Computed values

PBEsol+D3 run on (11-20) LiNbO3-type zinc metagermanate surface, thickness t = 7.5 Å finished: ionization energy = 6.86 eV
DFT (PBEsol) run on (111) cesium hexaiodostannate(IV) double perovskite surface, thickness t = 20.0 Å finished: ionization energy = 5.60 eV; vs observed: Cs2SnI6 (Fm-3m): ionisation energy 5.94 eV (powder, 300 K, UPS)
DFT (PBE) run on (010) monoclinic GeSiO4 surface (P21/c, No. 14), thickness t = 4.4 Å finished: ionization energy = 8.64 eV
DFT-LDA run on InAl2NP2 (P3m1), (11-20) surface, 7.5 Å film finished: ionization energy = 5.39 eV
DFT (PBE) run on Na2ZnGeO4 (C2/m), (010) surface, 4.5 Å film finished: ionization energy = 4.09 eV
DFT (r2SCAN) run on rhombohedral PbBrI (R3m, No. 160), two-dimensional (2D) nanosheet, 2 monolayers (remark: doubtful) finished: ionization energy = 7.08 eV
HSE06@PBE run on Sb2S3 (antimony(III) sulfide), two-dimensional (2D) nanosheet finished: ionization energy = 5.62 eV
DFT (r2SCAN) run on orthorhombic Ag2GeO3 (silver metagermanate) (Pmmn, No. 59), (100) facet, thickness t = 9.1 Å finished: ionization energy = 5.52 eV
DFT-LDA run on (11-20) rhombohedral CsCrS2 surface (R-3m, No. 166), thickness t = 7.3 Å finished: ionization energy = 2.65 eV
HSE06@PBE run on Ga2AlP3 (Imm2), (100) surface, 5.8 Å film finished: ionization energy = 5.97 eV
DFT (PBEsol) run on (001) rock-salt magnesium selenide surface (Fm-3m, No. 225), thickness t = 8.2 Å finished: ionization energy = 5.38 eV
HSE06+D3(BJ) run on Ga2TeSe, sheet finished: ionization energy = 5.74 eV
RPBE run on (010) cryolite-type Na3ScCl6 surface, thickness t = 7.2 Å finished: ionization energy = 6.63 eV
DFT (PBEsol) run on (11-20) trigonal GaAlNAs surface (P3m1, No. 156), thickness t = 5.3 Å finished: ionization energy = 5.10 eV
PBE+D3(BJ) run on (11-20) rhombohedral AsP surface (R3m, No. 160), thickness t = 9.1 Å finished: ionization energy = 4.91 eV
HSE06+D3(BJ) run on MgI2 (magnesium diiodide), Cu incorporated on the Mg sublattice in a sheet, sublattice concentration 1/12 finished: ionization energy = 6.78 eV
DFT (PBE) run on (11-20) rhombohedral InBP2 surface (R3m, No. 160), thickness t = 7.3 Å finished: ionization energy = 4.88 eV
HSE06@PBE run on (010) orthorhombic Na3Ag2F5 surface (Immm, No. 71), thickness t = 7.3 Å finished: ionization energy = 6.66 eV
DFT-LDA run on Ga8TeSe3S4, two-dimensional (2D) nanosheet (remark: doubtful) finished: ionization energy = 6.08 eV
hybrid DFT (HSE06) run on (11-20) rhombohedral PbSnSTe surface (R3m, No. 160), thickness t = 8.8 Å finished: ionization energy = 4.90 eV
DFT (PBEsol) run on ScPdSb, (110) thin film, ~9 Å thick, indexed on the ordered crystal's axes finished: ionization energy = 3.88 eV
DFT-LDA run on monoclinic indium(II) selenide, two-dimensional (2D) nanosheet, 4 monolayers finished: ionization energy = 5.65 eV
HSE06@PBE run on (110) chalcopyrite zinc tin diphosphide surface, thickness t = 6.0 Å finished: ionization energy = 5.62 eV; vs observed: ZnSnP2 (I-42d): ionisation energy 5.2 eV
DFT-LDA run on beta-Ga2Se3 (Cc), (010) surface, 11.7 Å film finished: ionization energy = 5.49 eV